First-principles data

Mn3FeZn2Al2 (Fmmm) by r²SCAN -> bulk modulus 116 GPa
Ga3Al3P4As2 (P3m1), neutral Ga vacancy (site 1 of 3), 48-atom cell, from the pure elements by MACE-MPA-0 (machine-learned potential) -> formation energy 3.20 eV
CoPdSi₄ (112̄0) surface (R3̄m), 5.8 Å film by optB88-vdW -> calculated band gap 0.00 eV
TaW₃Se₇Te (P3m1), neutral Se vacancy (V_Se) (site 6 of 7), 48-atom cell by HSE -> density of states within about 0.4 eV of the Fermi level 0.207 states/eV per atom
AgCu4Al3 (P3m1), (11-20) surface, 6.8 Å film by r²SCAN -> mean distance to the nearest neighbour 2.493 Å, distance between the film's outermost nuclei 5.859 Å, shortest distance between two atoms 2.344 Å
Ag₃BrI₂ (010) surface (Imm2), 13.5 Å film by r²SCAN+D4 -> surface energy 0.17 J/m2
Pd₅Pt₇Al₄ (Amm2) by WC (remark: doubtful: it includes the strain energy of another functional's geometry) -> energy of mixing from Pt3Al and Pd3Al in the P4/mbm structure -8.738 meV/atom
MnAgIn2Te4 (I-42m), Mo substituting for Mn, 1 in 4 by r²SCAN -> density of states within about 0.4 eV of the Fermi level 0.335 states/eV per atom, spin polarisation near the Fermi level -30.26 %, net spin moment of the cell 16.77 μB, largest spin moment on one atom 4.450 μB
In₂Al₂BAs₃P₂ (Cm) by r²SCAN -> volume 21.7 Å³/atom
Sc₄Ru₂ZnGa (R3̄m) by HSE (remark: doubtful: it includes the strain energy of another functional's geometry) -> formation energy -0.65 eV/atom
GaTaO4 (I41md), W substituting for Ta, 1 in 8 by HSE -> calculated widest gap near the Fermi level 2.026 eV, calculated gap between filled and empty levels 1.853 eV, net spin moment of the cell 1 μB; vs measured: undoped GaTaO4 (P2/c): band gap 4.61 eV (powder, diffuse reflectance)
VPd₆In (P4/mmm), Mo substitutional on vanadium (Mo_V), 1 in 4 by GGA-PBEsol -> density of states within about 0.4 eV of the Fermi level 0.664 states/eV per atom, spin polarisation near the Fermi level 29.20 %, net spin moment of the cell 1.915 μB, largest spin moment on one atom 0.713 μB
Hf₅Te₄ (101) surface (I4/m), 7.0 Å film by r²SCAN+D3(BJ) -> work function 3.82 eV
HfZrAs₂S₂ (Imm2) by r²SCAN -> formation energy -1.40 eV/atom
MoIr₃Co₂ (P1̄) by GGA-PBEsol -> density of states within about 0.4 eV of the Fermi level 1.083 states/eV per atom, spin polarisation near the Fermi level -18.31 %, shear modulus (Hill average) 166.4 GPa, Young's modulus (Hill average) 423.6 GPa, largest spin moment on one atom 0.991 μB, Poisson's ratio (Hill average) 0.273
Ca₃AgIn₂ (P4/mmm) by GGA-PBEsol (remark: doubtful) -> density of states within about 0.2 eV of the Fermi level 0.502 states/eV per atom